GaAl6As5Sb2 [R3m], (0001)-plane biaxial strain: -1.6%; PET-OMat-S (machine-learned potential); energy relative to the unstrained cell 5.556 meV/atom; mean in-plane stress, positive in tension -2.215 GPa
1H-CaAlSi, (0001)-plane biaxial strain: +1.5%; r2SCAN; volume 23 Å³/atom
tetragonal PbTiO3 [P4mm], +1.2% uniaxial strain along [100]; PBE; volume 14 Å³/atom; vs measured: unstrained PbTiO3 (P4mm): volume = 12.66 Å³/atom (90 K, diffraction)
SrMgS2 [P4/mmm]; r2SCAN+rVV10; computed smallest direct gap 2.251 eV
cubic perovskite KTaO3; GW (G0W0 from PBE); computed smallest direct gap 4.057 eV; vs measured: smallest direct gap = 4.15 eV (295 K, spectroscopic ellipsometry)
Sr2Zn3O5 [Immm], P = 4 GPa; PET-OMAD-S (machine-learned potential); volume 12 Å³/atom
PdTa2S5Se, isolated sheet; PBEsol; computed band gap 0.0 eV
galena (PbS) [Fm-3m], +2.25% biaxial strain in the (001) plane; LDA; volume 26 Å³/atom; vs measured: unstrained PbS (Fm-3m): volume = 25.91 Å³/atom (150 K, diffraction)
RbOH [Cmcm], (001)-plane biaxial strain: -2%; PBE0@PBE; computed band gap 5.5 eV
Pt2Ni2SiGe3 [Pm]; PBEsol; volume 14 Å³/atom
La5Pb3 [P63/mcm], (0001)-plane biaxial strain: +1.2%; r2SCAN; volume 36 Å³/atom
ZrTi3O8 [Pm]; PBEsol; formation energy -3.2 eV/atom
InBN2 [P3m1]; r2SCAN+rVV10; volume 13 Å³/atom
PdPtGe2 [P4mm], input structure in space group P4mm; PBEsol; formation energy -0.5 eV/atom
TiMoS2Se2 [Pm], lattice fixed to that of WMoS2Se2; optB88-vdW; computed band gap 0.0 eV
KCaF3 [Pm-3m]; LDA; Poisson's ratio (Hill average) 0.302; longitudinal speed of sound in a polycrystal 6.022 km/s; transverse speed of sound in a polycrystal 3.208 km/s; elastic Debye temperature 421.9 K